PBE predicts that CuCo$_{7}$ [P4/mmm] has a volume of 11 Å^3/atom.

PBEsol gives lithium gallium disulfide [P-3m1] (+1.5% biaxial strain in the (0001) plane) a volume of 16 Å^3/atom. When unstrained LiGaS2 (Pna21) is measured, the volume is 20.01 Å³/atom (diffraction).

GFN1-xTB (tight binding) predicts that AlB$_{7}$N$_{8}$ [Imm2] (remark: doubtful: it relaxed to a cell whose proportions differ from the given one's by over 8%) has a volume of 11 Å^3/atom.

r2SCAN predicts that Hf$_{2}$SnSiO$_{8}$ [I-4m2] (+4.5% biaxial strain in the (100) plane) has a volume of 13 Å^3/atom.

r2SCAN+rVV10 gives Ge$_{2}$BiGaTe$_{5}$ [P3m1] (+1% uniaxial strain along [1-100]) a volume of 29 Å^3/atom.

r2SCAN predicts that InScN$_{2}$ [P3m1] has a volume of 15 Å^3/atom.

PBEsol predicts that CdZn$_{3}$O$_{4}$ [Cm] has a volume of 13 Å^3/atom.

PBEsol predicts that rock salt germanium(II) sulfide has a volume of 19 Å^3/atom. Measurements on GeS (Pnma) find a volume of 20.48 Å³/atom (diffraction).

PBEsol gives AuAg [Pm] a volume of 17 Å^3/atom.

optB88-vdW predicts that CdGe$_{2}$Br$_{6}$ [P-3m1] has a volume of 30 Å^3/atom.

r2SCAN gives magnesium metagermanate [R32] (+0.8% biaxial strain in the (11-20) plane) a volume of 10 Å^3/atom. When unstrained MgGeO3 (C2/c) is measured, the volume is 10.88 Å³/atom (293 K, diffraction).

PBEsol gives Pt2NiGe2 [Amm2] (at 2.5 GPa) a volume of 15 Å^3/atom.

PET-OMat-S (machine-learned potential) gives Ti$_{2}$PtNiSi$_{4}$ [Pm] a volume of 15 Å^3/atom.

LAK gives TaNbSe8 [P422] a volume of 24 Å^3/atom.

PBE predicts that NiAs$_{2}$O$_{6}$ [P-31m] has a volume of 10 Å^3/atom.

PBE predicts that Sc$_{2}$GaN$_{3}$ [Cm] has a volume of 13 Å^3/atom.

PBE+D3(BJ) gives SnMgO$_{2}$ [P4mm] a volume of 17 Å^3/atom.

PBEsol gives TiSiC$_{2}$ [P6$_{3}$mc] a volume of 12 Å^3/atom.

PET-OMat-S+D3(BJ) (machine-learned potential) gives In$_{5}$N$_{2}$As$_{3}$ [C2] a volume of 22 Å^3/atom.

r2SCAN gives Ta5VN6 [P-6] (+0.5% uniaxial strain along [1-100]) a volume of 11 Å^3/atom.

rSCAN predicts that WNbSb₂ [#187] has a volume of 20 Å^3/atom.

r2SCAN predicts that LiMg$_{7}$ [P-6m2] has a volume of 22 Å^3/atom.

PBE gives Ta$_{8}$C$_{5}$ [R-3m] (+1.5% uniaxial strain along [0001]) a volume of 13 Å^3/atom.

Tersoff (force field) gives germanium [Ia-3] a volume of 21 Å^3/atom. Experimentally, Ge (Fd-3m) has a volume of 22.63 Å³/atom (diffraction).

PET-OMAD-S (machine-learned potential) gives YAlBN$_{3}$ [P3m1] a volume of 11 Å^3/atom.

RPBE predicts that alpha-elemental tantalum has a volume of 19 Å^3/atom. Measurements on Ta (Im-3m) find a volume of 18.01 Å³/atom (diffraction).

PET-OMat-S (machine-learned potential) predicts that W$_{2}$AlN [P6$_{3}$/mmc] has a volume of 13 Å^3/atom.

rev-vdW-DF2 predicts that CuBS$_{2}$ [Amm2] has a volume of 16 Å^3/atom.

SevenNet-l3i5 (machine-learned potential) gives Mg2GeZnO4 [R3m] a volume of 11 Å^3/atom.

PET-OMat-S (machine-learned potential) gives Fe3TlTe3 [P63/m] (-1% uniaxial strain along [0001]) a volume of 24 Å^3/atom. In the lab, unstrained Fe3TlTe3 (P63/m) shows a volume of 22.84 Å³/atom (diffraction).

r2SCAN gives rock salt europium monotelluride a volume of 35 Å^3/atom. When it is measured, the volume is 35.68 Å³/atom (diffraction).

PBE predicts that Sr4AlNbO8 [C2/m] has a volume of 14 Å^3/atom.